Computed values

[DFT (PBEsol)] B2 LuZn (Pm-3m), under biaxial strain of -2.4% in the (001) plane: N(E) within ~0.2 eV of EF = 0.872 states/eV per atom, Fermi velocity averaged over the Fermi surface = 3.733 10⁵ m/s, energy relative to the unstrained structure = 7.276 meV per atom, direction-averaged in-plane stress σip (positive for tension) = -2.476 GPa
[DFT (PBEsol)] TaV5Nb (P-1), under 10 GPa: N(E) within ~0.4 eV of EF = 1.406 states/eV per atom
[SevenNet-l3i5+D3(BJ) (machine-learned potential)] Ba3Mg2Cu2Bi4 (P-3m1), under biaxial strain of -2% in the (0001) plane: energy relative to the unstrained structure = 5.898 meV per atom, direction-averaged in-plane stress σip (positive for tension) = -1.498 GPa
[PET-OMAD-S (machine-learned potential)] HgMg4S2Te3 (R3m) (remark: without LO-TO splitting): ω_max(Γ) = 363 cm-1
[SevenNet-0 (machine-learned potential)] LaFeSi (P4/nmm), +3% biaxial strain in the (100) plane, other dimensions held: energy relative to the unstrained structure = 16.92 meV per atom, direction-averaged in-plane stress σip (positive for tension) = 4.199 GPa
[DFT (r2SCAN)] CsPbI3 (Cmcm) (remark: doubtful): electron effective mass m* = 0.47 m_0
[HSE06+D3(BJ)] TiSn3S2Se4Te2 (P3m1), same cell size and shape as TiMo3S2Se4Te2: N(E) within ~0.4 eV of EF = 0.451 states/eV per atom
[SevenNet-l3i5 (machine-learned potential)] Nb3VO8 (Pmmm), uniaxial strain ε = -2.4% along [100]: cell volume per atom = 11.9 Å^3/atom
[hybrid DFT (HSE06)] BaSbO3 (C2/m): mean distance between the barium site and the 5 closest atoms = 2.866 Å
[DFT (PBEsol)] Pt3Hg5 (Cmmm): ΔHf = 0.06 eV per atom
[PET-OMAD-S (machine-learned potential)] Sb4As2SeS2 (P1), P1 order: bulk modulus B = 17 GPa
[HISS] Na2NiPbO4 (P2/m) (remark: doubtful): harmonic mean of the directional hole effective masses = 1.583 m_0
[MS-PBEl] rhombohedral BiAlO3: calculated minimum direct energy gap = 3.230 eV
[hybrid DFT (HSE06)] Pb2SeBr2 (R-3m), uniaxial strain ε = -2.4% along [1-100]: calculated band gap = 2.03 eV
[DFT (r2SCAN)] corundum-type Mg4Ta2O9, under biaxial strain of +1.5% in the (0001) plane: cell volume per atom = 11.0 Å^3/atom [measured: unstrained Mg4Ta2O9 (P-3c1): volume = 10.82 Å³/atom (diffraction)]
[SevenNet-0 (machine-learned potential)] Nb6W5Ni (Immm): lowest Γ-point phonon frequency excluding acoustic modes (imaginary reported as negative) = 32.18 cm-1